[PET-OMat-S (machine-learned potential)] A-type lanthanum oxide, (112̄0) biaxial strain, ε = +1%: volume per atom = 16.8 A^3/atom; vs expt.: unstrained La2O3 (Ia-3): volume 18.62 Å³/atom (diffraction)
[HSE06 hybrid DFT] SrCaF4 (P4/mmm), -1% biaxial strain in the (001) plane: volume per atom = 14.8 A^3/atom